Compound & Symmetry & System & Theory & Remark & Result & experiment \\
\hline
C$_2$La$_2$Te & C2/c & - & HSE06 & - & V/N 23.7 Å³ per atom & - \\
BiInS$_3$ & P2$_1$/m & - & HSE06 & - & computed E$_g$ (direct) 2.17 eV & BiInS3 (Pnma): band gap = 1.3 eV (film, 500 nm, optical absorption) \\
Pt$_3$Rh$_{13}$ & Amm2 & - & PBEsol & - & V/N 13.8 Å³ per atom & - \\
V5Cr & Cmmm & - & revTPSS & - & magnetic moment per atom 0.00 μB per atom & - \\
Cu$_4$LaO$_8$Sr$_2$ & Cmmm & (041) slab & r²SCAN & - & γ$_{surf}$ 0.88 J m-2 & - \\
CaInO(BO3) & Pnma & - & HSE06 & - & computed band gap 4.67 eV & - \\
AuC$_3$Nb$_2$Ta$_2$ & P6$_3$/mmc & - & r²SCAN & - & K$_0$ 253 GPa & - \\
O$_7$Sc$_2$Ti$_2$ & C2/m & - & an optimally tuned hybrid & - & computed band gap 6.19 eV & - \\
pyrochlore Lu$_2$O$_7$Ti$_2$ & - & - & HSE06 & - & V/N 11.3 Å³ per atom & - \\
AgCd$_2$InS$_4$ & Cm & - & TASK & - & computed TASK lowest direct band gap minus fundamental band gap 0.00 eV & - \\
Mo$_2$O$_6$Ta & P4$_2$/mnm & - & HSE06 & - & computed E$_g$ (direct) 1.18 eV & - \\
delafossite CuFeO$_2$ & R$\bar{3}$m & - & r2SCAN+U+rVV10 & - & V/N 11.3 Å³ per atom & volume = 11.41 Å³/atom (diffraction) \\
Ag$_6$Au$_7$ & R$\bar{3}$m & - & Meep, on r2SCAN & - & wire-grid extinction ratio (ER) at λ = 193 nm 10.0 dB; wire-grid polarizer transmittance at 193 nm 24 % & - \\
In$_{11}$La$_6$NbO$_{28}$ & C2 & - & Meep, on r2SCAN with the gap of HSE06 & - & wire-grid extinction ratio (ER) at λ = 193 nm 19.3 dB; wire-grid polarizer transmittance at 193 nm 38 % & - \\
Gd2Os & Pnma & - & r2SCAN+rVV10 & - & V/N 23.9 Å³ per atom & - \\
MgAl2O4 spinel & Fd-3m & - & time-dependent r2SCAN & - & main peak position of the TDDFT energy-loss function 24.9 eV & - \\
O$_6$SnTi$_2$ & Pnnm & (210) slab & r²SCAN & - & γ$_{surf}$ 1.16 J m-2 & - \\
Cl & Cmce & - & a calculation of effective masses (r2SCAN on HSE06's structure, without spin-orbit coupling) & - & energy separation between the CBM and the opposite-spin conduction band edge 0.00 eV; energy separation to the next conduction band at the CBM 0.61 eV; smallest separation ΔE$_{min}$ to the next band for near-edge hole states 0.00 eV; minimum eigenvalue of the hole effective-mass tensor 3.15 m0; effective hole mass m$_h$* along the direction of largest mass 46.92 m0; magnitude of the exchange splitting of the valence band edge 0.00 eV & - \\
Pd$_3$Se$_4$ & C2/m & - & r²SCAN & - & rigidity modulus 18 GPa; Young's modulus E 49 GPa & - \\
Li$_2$MnO$_4$Sn & Pc & - & HSE06, on the structure from r2SCAN, of the electrons alone, at long wavelengths & - & RI 1.821; optical anisotropy Δn 0.048 & - \\
NbScSi & Pnma & - & r²SCAN & - & E$_{form}$ -0.64 eV per atom & - \\
ZnTe & F-43m & - & r2SCAN+rVV10 & - & max. k_t² 0.0 %; maximum longitudinal piezoelectric strain coefficient 0.9 pC/N; highest longitudinal piezoelectric stress constant 0.06 C/m²; maximum effective transverse piezoelectric coefficient e$_{31}$,f 0.06 C/m²; largest g$_{33}$ over all crystal orientations 10.3 mV m/N; (e$_{31}$,f²/ε)_max 0.0 GPa & - \\
TmRhGe & Pnma & - & r²SCAN & - & density 10.58 g/cm^3; E$_{hull}$ (compound itself excluded from the hull) -33 meV atom⁻¹; density of states at the Fermi level 0.36 per eV per atom & - \\
CuGeZr & Pnma & - & G0W0 from r2SCAN & - & excited-electron lifetime at 2 eV from one-shot GW 7.2 fs; G0W0 electron inelastic mean free path at 2 eV 2.1 nm; G0W0 electron inelastic mean free path at 5 eV 0.6 nm; G0W0 hole lifetime at 2 eV 7.9 fs; hot-hole inelastic mean free path λ$_h$ at 2 eV from one-shot GW 2.4 nm & - \\
Au$_2$BGaS$_4$ & I$\bar{4}$ & - & r2SCAN+rVV10 & - & magnetic moment per atom 0.00 μB per atom & - \\
Ag$_2$In$_5$Sr & Immm & - & Meep, on r2SCAN & - & wire-grid extinction ratio (ER) at λ = 365 nm 25.4 dB; wire-grid polarizer transmittance at 365 nm 72 % & - \\
BiIn$_4$Te$_3$ & Pm$\bar{3}$m & - & r2SCAN+rVV10 & - & computed band gap 0.00 eV & - \\
α-CaAlF5 & C2/c & - & r2SCAN+rVV10 & - & density 2.98 g/cm^3; E$_{hull}$ (compound itself excluded from the hull) 15 meV atom⁻¹; cohesive energy E$_c$ 5.54 eV per atom & - \\
Dy$_2$O$_2$Te & I4/mmm & - & HSE06 & without LO-TO splitting & maximum zone-center phonon frequency (no LO-TO splitting) 526 cm⁻¹ & - \\
O$_4$PdV & I4$_1$md & (310) slab & r²SCAN & - & γ$_{surf}$ 0.50 J m-2 & - \\
Hf$_3$N$_4$Sc$_2$ & P$\bar{3}$m1 & - & r²SCAN & - & rigidity modulus 144 GPa; Young's modulus E 354 GPa & - \\
Li$_2$MnO$_8$P$_2$V & P2$_1$/m & - & r²SCAN & - & V/N 10.5 Å³ per atom & - \\